Computed values

Task: estimate the DFT-HSE06 result for a neutral Hg-site vacancy (site 2 of 2) in triclinic Hg₂Cd₂PbSe₅ [P1, No. 1] (30-atom supercell).
Answer: calculated widest gap near the Fermi level 1.222 eV and calculated gap between filled and empty levels 0.307 eV

Q: What does DFT-r2SCAN give for a Cl-on-S substitution (site 3 of 3) in hexagonal AlNiY₃S₇ [P6₃, No. 173] (1 in every 14 substituted) (remark: doubtful: two programs disagree under PBEsol)?
A: The calculated widest gap near the Fermi level is 0.609 eV and the calculated gap between filled and empty levels is 0.352 eV.

Q: What does HSE06+D3(BJ) give for a Hg-on-In substitution (next to 1 In and 3 Se) in monoclinic GaIn₂Se₃ [C2/m, No. 12] (1 in every 12 substituted)?
A: The calculated widest gap near the Fermi level is 1.418 eV and the calculated gap between filled and empty levels is 0.000 eV.

Q: What does DFT-PBEsol give for Sb substituting for Se (site 2 of 2) in Pb2SeTe [P2/m] (1 in 6) (remark: doubtful: the cells may differ in a second way, such as a distortion that only some of them made, so their differences needn't come from the stated change)?
A: The calculated widest gap near the Fermi level is 0.315 eV.
Experimentally, undoped PbSe0.5Te0.5 (alloy, Fm-3m) has a band gap of 0.3 eV (300 K, optical gap).

Q: What does DFT-HSE06 give for triclinic ordered VPtS₁.₅Se₂.₅ [P1, No. 1]?
A: The calculated widest gap near the Fermi level is 0.491 eV, the calculated gap between filled and empty levels is 0.491 eV and the largest spin moment on one atom is 1.330 μB.

Q: What does M06 give for Ga2B4As3Sb3 [P3m1]?
A: The calculated widest gap near the Fermi level is 1.675 eV and the calculated gap between filled and empty levels is 1.675 eV.

Task: estimate the DFT-r2SCAN result for an Au-on-Si substitution in tetragonal silicon dioxide [I-42d, No. 122] (1 in every 16 substituted).
Answer: calculated widest gap near the Fermi level 2.830 eV and calculated gap between filled and empty levels 0.000 eV
Experiment gives undoped SiO2 (phase not stated) a band gap of 9.0 eV (indirect).

Q: What does DFT-HSE06 give for a neutral S-site vacancy in a sheet of ordered In₀.₂₅Ga₀.₇₅Se₀.₇₅S₀.₂₅ (48-atom supercell)?
A: The calculated widest gap near the Fermi level is 1.464 eV and the calculated gap between filled and empty levels is 1.464 eV.

Task: estimate the DFT-HSE06 result for Mg3Cd2HgTe6 [Cm].
Answer: calculated widest gap near the Fermi level 1.758 eV and calculated gap between filled and empty levels 1.758 eV

Task: estimate the DFT-HSE06 result for a neutral B-site vacancy (site 3 of 5) in orthorhombic LiB₆C [Amm2, No. 38] (64-atom supercell) (remark: doubtful: the run may have ended in a false, metastable or unconverged electronic or spin state).
Answer: calculated widest gap near the Fermi level 0.376 eV, calculated gap between filled and empty levels 0.000 eV, net spin moment of the cell 0.500 μB and largest spin moment on one atom 0.042 μB

Task: estimate the LAK result for a Te-on-Br substitution in tetragonal lithium bromide [P4₂/mnm, No. 136] (1 in every 16 substituted).
Answer: calculated widest gap near the Fermi level 2.826 eV and calculated gap between filled and empty levels 1.274 eV
In the lab, undoped LiBr (Fm-3m) shows a band gap of 7.9 eV.

Task: estimate the r2SCAN+D3(BJ) result for a Ba-on-Cs substitution in tetragonal HgPdCs₂Cl₆ [I4/mmm, No. 139] (1 in every 6 substituted).
Answer: calculated widest gap near the Fermi level 0.726 eV and calculated gap between filled and empty levels 0.000 eV